Au8InSn2 (space group C2/m), -0.75% biaxial strain in the (001) plane by hybrid DFT (HSE06) => density of states within about 0.4 eV of the Fermi energy 0.273 states/eV per atom
TiCo3Pt5 intermetallic (space group Imm2) by DFT (r2SCAN) => formation energy -0.41 eV per atom
Ti4RuNiAl6 intermetallic (space group Imm2) by DFT-PBEsol => atomic volume 14.7 Å³/atom
FePtNi2 intermetallic (space group P4/mmm) by PET-OMat-S (machine-learned potential) => incompressibility 163 GPa
Mn3Pt5 intermetallic (space group P2/m), (001) in-plane biaxial strain of -1% by DFT-PBEsol => atomic volume 14.1 Å³/atom
CsInTlBi intermetallic (space group R3m) by MACE-MPA-0 (machine-learned potential) => stiffness matrix element C11 20.57 GPa, stiffness matrix element C12 12.73 GPa, stiffness matrix element C13 9.80 GPa, stiffness matrix element C33 13.82 GPa, stiffness matrix element C44 7.94 GPa
C6H6IAs (space group P21/m) by r2SCAN+D3(BJ) => atomic volume 13.7 Å³/atom
Be3Hg3SeTe5 (space group P3m1), uniaxially strained by +2% along [0001] by DFT-PBEsol => atomic volume 27.3 Å³/atom
strontium lead sulfide (Sr5PbS6) (space group P-31m) by GAM => effective mass of electrons 1.16 m_e
Rb2TlPO4 (space group Imm2) by MACE-MPA-0 (machine-learned potential) => atomic volume 20.0 Å³/atom
hafnium lead selenide (Hf5PbSe8) (space group C2/m) by r2SCAN+rVV10 => formation energy -1.17 eV per atom
C6Al2Cl10N2S4 (space group P-1) by HSE06+D3 => theoretical bandgap 1.51 eV
RuZrVN2 (space group R3m) by DFT (r2SCAN) => formation energy -0.88 eV per atom
KBrI6 (space group R-3m) by DFT (LDA) (remark: doubtful: it relaxed to a cell whose proportions differ from the given one's by over 8%) => atomic volume 42.2 Å³/atom
lead aluminum niobium oxide (Pb2AlNbO6) (space group Fm-3m), uniaxially strained by +1.2% along [110] by DFT (r2SCAN) (remark: doubtful) => effective mass of electrons 0.65 m_e
Sc2AuIn intermetallic (space group P4/mmm) by DFT-PBEsol => incompressibility 90 GPa
HfNbCSb (space group P-3m1) by DFT (r2SCAN) => volumetric mass density 10.15 g/cm^3, mean NN distance 2.423 angstrom, unit cell dimension a 3.407 angstrom, length of lattice vector c 13.19 angstrom, mean Sb-site bond distance (CN = 12) 3.162 angstrom
cesium vanadium chloride (CsVCl6) (space group F-43m) by DFT (LDA) => effective mass of electrons 1.23 m_e
TiSHCl (space group R3m), under biaxial strain of +1.6% in the (0001) plane, other dimensions fixed by rVV10 => directional harmonic mean hole mass ⟨1/m_h*⟩⁻¹ 1.328 m_e, strain energy 5.205 meV atom⁻¹, average in-plane normal stress (+ tensile, − compressive) 3.345 GPa
Fe6CoPt2Ni intermetallic (space group P4mm) by SevenNet-l3i5 (machine-learned potential) => atomic volume 12.6 Å³/atom
Ag2CuSn intermetallic (space group P4/mmm) by r2SCAN+rVV10 => density of states within about 0.2 eV of the Fermi energy 0.281 states/eV per atom, average Fermi velocity 11.70 10⁵ m/s
lead silicide (PbSi5) (space group Fmm2), uniaxially strained by -3% along [100] by SevenNet-0 (machine-learned potential) (remark: doubtful: it relaxed to a cell whose proportions differ from the given one's by over 8%) => atomic volume 25.4 Å³/atom
BaMgAg2Nb2O8 (space group P-3), cell parameters taken from BaMgAg2As2O8 by DFT-PBEsol => incompressibility 119 GPa
HgZn3STe3 (space group R3m), +1.5% biaxial strain in the (0001) plane, other dimensions held by DFT (r2SCAN) => mean NN distance 2.579 angstrom, min. Zn–1NN distance 2.334 angstrom, first-shell Zn bond distance (max.) 2.661 angstrom
SrAsH (space group R3m), (0001) in-plane biaxial strain of -0.75% by PBEsol+D3 => atomic volume 20.7 Å³/atom
potassium strontium antimonide (KSrSb) (space group P4/nmm) by PET-OMAD-S+D3(BJ) (machine-learned potential) => G_VRH 8.48 GPa, modulus of elasticity (Hill average) 21.94 GPa, stiffness matrix element C11 36.24 GPa, stiffness matrix element C12 2.40 GPa, stiffness matrix element C13 12.47 GPa, stiffness matrix element C33 34.03 GPa
PtN2O2 (space group R-3m) by vdW-DF-cx => theoretical bandgap 1.65 eV
Zr2FeCo2 (space group Immm) by SCAN+rVV10 => magnetization M 0.63 μB/atom
nickel silicide (NiSi2) (space group Fm-3m), (001) in-plane biaxial strain of -1.5% by SevenNet-l3i5 (machine-learned potential) => atomic volume 13.3 Å³/atom [experimental value: unstrained NiSi2 (Fm-3m): volume 13.17 Å³/atom (diffraction)]
niobium cobalt nickel silicide (Nb3CoNi2Si3) (space group P3m1) by MACE-MPA-0 (machine-learned potential) => G_VRH 55.61 GPa, modulus of elasticity (Hill average) 149.9 GPa, stiffness matrix element C11 228.6 GPa, stiffness matrix element C12 121.5 GPa, stiffness matrix element C13 140.2 GPa, stiffness matrix element C33 219.7 GPa
CdNiOS (space group P4/nmm) by CHGNet 0.3.0 (machine-learned potential) (remark: without LO-TO splitting) => highest phonon wavenumber at q = 0 (without LO–TO splitting) 499 1/cm
CaZn2Ga intermetallic (space group R-3m) by PET-OMAD-S (machine-learned potential) => stiffness matrix element C44 26.04 GPa, ν_VRH 0.242, longitudinal sound speed in the polycrystalline material 4.249 km s⁻¹, aggregate shear-wave velocity V_S 2.480 km s⁻¹, Debye temperature from elastic constants 301.9 K